At the GW (G0W0 from r2SCAN) level, monoclinic Mg2SnCdSe4 (space group C2/m) (at the lattice parameters of Mg2SnZnSe4) shows a theoretical lowest direct bandgap of 2.366 eV.
According to rev-vdW-DF2, tetragonal RbLiSe (space group P4/nmm) has a theoretical lowest direct bandgap of 2.245 eV.
At the HSE06+D3 level, monoclinic CrO2Cl2 (space group P21) (under 1.5 GPa pressure) shows a theoretical lowest direct bandgap of 3.521 eV.
At the r2SCAN+rVV10 level, trigonal ordered W0.25Mo0.75Se0.75Te1.25 (space group P3m1) shows a theoretical lowest direct bandgap of 0.854 eV.
According to hybrid DFT (HSE06), wurtz-stannite MgCu2SiS4 ((001) biaxial strain, ε = +0.5%) has a theoretical lowest direct bandgap of 3.073 eV. When unstrained MgCu2SiS4 (Pmn21) is measured, the band gap is 3.2 eV (powder, UV/Vis/NIR diffuse reflectance).
According to HSE06@PBE, tetragonal CdCN2 (space group I-42d) (at the lattice parameters of ZnCN2) has a theoretical lowest direct bandgap of 3.725 eV.
According to rVV10, triclinic C5H5N3Te (space group P-1) has a theoretical lowest direct bandgap of 1.124 eV.
According to hybrid DFT (HSE06), wurtzite ZnO (space group P63mc) ((10-10) biaxial strain, ε = -2.4%) has a theoretical lowest direct bandgap of 2.482 eV, an orientationally averaged effective hole mass (harmonic average) of 0.742 m₀, a strain-induced change in total energy of 8.900 meV/atom and a mean in-plane stress σ∥ (positive = tensile) of -4.671 GPa. When unstrained ZnO (P63mc) is measured, the band gap is 3.3 eV (298 K). When unstrained ZnO (wurtzite, P63mc) is measured, the hole mass is 0.6 m_e (298 K).